Calculated properties

According to HSE06 hybrid DFT, wolframite-type InTaO₄ has a calculated smallest direct band-gap energy Eg,dir of 5.50 eV.

According to r2SCAN+U+rVV10, Ra8Y4CuMo3O24 (I4/mmm) has a volume of 15.2 Å³/atom.

According to r2SCAN+rVV10, the (110) facet of Cd₄OS₃ (#31) has a surface energy σ of 0.58 J m-2.

According to r2SCAN meta-GGA, the (0001) facet of V₂PtC (#194) has a surface energy σ of 2.31 J m-2.

According to r2SCAN meta-GGA, CaAl₂O(BO₃)₂ (#167) has a net magnetic moment μ of 0.00 μ_B/atom.

According to r2SCANh, AcN (#186) has a calculated E_gap of 0.86 eV.

At the DFT-LDA level, LuCo₂ (#227) shows a volume of 13.2 Å³/atom. In experiments on it, the volume is 15.06 Å³/atom (diffraction).

According to r2SCAN meta-GGA, the (150) facet of Hf₂Zn₃ (#63) has a surface energy σ of 1.77 J m-2.

At the r2SCAN meta-GGA level, ScCu₂ (#139) shows a volume of 14.8 Å³/atom.

At the DFT (HSE06) level, CuTi₂O₅ (#15) shows an energy gap Eg of the HSE06 starting point for one-shot GW of 3.45 eV.

According to a photovoltaic cell's simulation (drift-diffusion, with HSE06's gap and AMSET on r2SCAN's bands), corundum-type In₂O₃ (#167) (light: lamp, lifetime: 1, gap: HSE06, bands: semilocal) has a η_cell under lamp irradiation of 0.475 %, a Voc (lamp illumination) of 1.48 V, an Isc per watt of incident lamp light of 5 mA/W and a FF (lamp illumination) of 61 %.

According to r2SCAN meta-GGA, B1 TiC has a mass density of 4.91 g cm⁻³, a cohesive energy (E_coh) of 7.13 eV/atom and a DOS at EF of 0.124 per eV per atom. In experiments on TiC (Fm-3m), the density is 4.9 g/cm³ (whisker) and the cohesive energy is 7.1 eV per atom (cubic, atomization energy from thermochemical data at 298 K).

At the diffusion Monte Carlo on cohesion (with LDA's fixed nodes) level, jervisite (NaScSi₂O₆) shows a cohesive energy E_coh from diffusion quantum Monte Carlo of 6.33 eV/atom.

According to HSE06 hybrid DFT, double perovskite LiLa₂NbO₆ has a net magnetic moment μ of 0.00 μ_B/atom.

At the r2SCAN+DMFT at 600 K with a fixed double counting level, HfMn₆Sn₆ (#191) (double counting: fixed, kelvin: 600) shows a spectral weight on magnetic ions normalised to the total at the poorer edge of the DMFT energy gap, assigned 0 if there is no gap or a broad band sets it of 0.00 %.

At the r2SCAN meta-GGA level, Ni₄Al (#87) shows a mass density of 7.96 g cm⁻³, an energy relative to competing phases of 49 meV atom⁻¹, a cohesive energy (E_coh) of 4.73 eV/atom and a DOS at EF of 0.87 per eV per atom.